α-GeS, two-dimensional (2D) nanosheet, 1L nanosheet by DFT-r2SCAN => calculated bandgap 1.89 eV; vs measured: GeS (Pnma): band gap = 1.6 eV (nanostructure, 60 layers, absorption edge)